gallium(III) phosphide (GaP) (I4/m, no. 87) (1 GPa) was studied in PET-MAD-S 1.6 (machine-learned potential), where its atomic volume equals 18 Å³ per atom. As measured, GaP (F-43m) at ambient pressure has a volume of 20.24 Å³/atom (diffraction).

BiK2SSe3Y (Pm, no. 6) was studied in DFT (PBEsol), where its reciprocal of the direction-averaged inverse hole effective mass equals 0.892 mₑ, its G_VRH equals 23.52 GPa, its Young's modulus (Voigt–Reuss–Hill average) equals 58.69 GPa, its max. Γ phonon freq. (computed cell) equals 229.4 cm⁻¹, its ΔE_mix vs. P2/m K2YBiS4 and P2/m K2YBiSe4 equals 1.148 meV/atom and its Hill-averaged Poisson ratio equals 0.248.

GaHg3La4 (R-3m, no. 166) was studied in r2SCAN meta-GGA, where its min. optical phonon freq. at Γ (imag. as negative) equals 33.03 cm⁻¹.

Within DFT (PBEsol), Mg4SSe3 (I-42m) is found to have an atomic volume of 25 Å³ per atom.

Ag3Al5 (Fmm2, no. 42) was studied in PET-OMAD-S (machine-learned potential), where its bulk elastic modulus equals 97 GPa.

Ag2C3CuN3S3 (Cm, no. 8) ((001) biaxial strain, ε = +3.6%) was studied in DFT (PBEsol), where its low-frequency dielectric constant equals 7.

Au3LiY4 (P4/mmm, no. 123) was studied in PET-MAD-S 1.6 (machine-learned potential) (remark: without LO-TO splitting), where its highest Γ-point phonon frequency equals 337 cm⁻¹.

Within Stillinger-Weber (force field), CdHgTe4Zn2 (I-4, no. 82) (remark: without LO-TO splitting) is found to have a highest Γ-point phonon frequency of 264 cm⁻¹.

anatase TiO2 (I41/amd) (-2% biaxial strain in the (100) plane) was studied in HSE06 hybrid DFT, where its theoretical lowest direct bandgap equals 3.990 eV. In experiments on unstrained TiO2 (anatase, I41/amd), the smallest direct gap is 3.5 eV.

Within WC, AgHgMg2Zn2 (C2/m, no. 12) ((001) biaxial strain, ε = +2.25%) is found to have an atomic volume of 18 Å³ per atom.

Within r2SCAN+D3(BJ), TaOBr2I (C2/m) is found to have a formation energy of -1.7 eV per atom.

SnGeAs2 (I-42d) was studied in DFT (PBEsol), where its density equals 5.915 g/cm^3, its mean nearest-neighbour distance equals 2.555 Å, its a equals 6.911 Å, its c equals 8.022 Å and its mean bond length at the Sn site for 4-fold coordination equals 2.842 Å.

Within WC, GaBr2I (P63/mmc) (-1% biaxial strain in the (11-20) plane) is found to have a theoretical lowest direct bandgap of 1.077 eV.

orthorhombic silver aluminum oxide (uniaxially strained by +4.5% along [001]) was studied in DFT (PBEsol) (remark: doubtful), where its low-frequency dielectric constant equals 10.

Within PET-OMAD-S (machine-learned potential), Ti2C (R-3m) is found to have a bulk elastic modulus of 127 GPa.

Within DFT (PBEsol), BCa2Co2Si (C2/m, no. 12) is found to have a DOS within ~0.4 eV of E_F of 0.561 states/eV per atom and a max. Γ phonon freq. (computed cell) of 836.9 cm⁻¹.

Within DFT (PBEsol), Al3PtTiW (Amm2, no. 38) is found to have a min. optical phonon freq. at Γ (imag. as negative) of 113.7 cm⁻¹, an electron-phonon coupling strength λ of 0.222 and an average distance an electron travels between collisions at 300 K of 8.054 nm.

MoNi5 (Cmmm, no. 65) (2 GPa) was studied in r2SCAN+SOC, where its DOS within ~0.2 eV of E_F equals 0.868 states/eV per atom.

Within PET-OMat-S (machine-learned potential), MnFeZn4 (P4/mmm) (+1.6% uniaxial strain along [100]) is found to have a min. optical phonon freq. at Γ (imag. as negative) of 72.29 cm⁻¹.

MnTe (Cmc21) (-1.2% biaxial strain in the (100) plane) was studied in r2SCAN meta-GGA, where its net magnetic moment μ equals 0.0 μB/atom.

high-temperature hexagonal barium monoaluminate (+5.4% shear, axes [1-100] and [0001]) was studied in r2SCAN meta-GGA (remark: without LO-TO splitting), where its highest Γ-point phonon frequency equals 945 cm⁻¹.

Ba2O6SnTa (P4/mmm, no. 123) (uniaxially strained by +1.5% along [110]) was studied in HISS, where its theoretical energy band gap equals 0.0 eV.

Al4Co3Ir (P4/mmm, no. 123) was studied in DFT (PBEsol), where its bulk elastic modulus equals 206 GPa.

Ag2S3Sc2Se (C2, no. 5) ((001) biaxial strain, ε = -1%) was studied in PBEsol0, where its theoretical energy band gap equals 3.3 eV.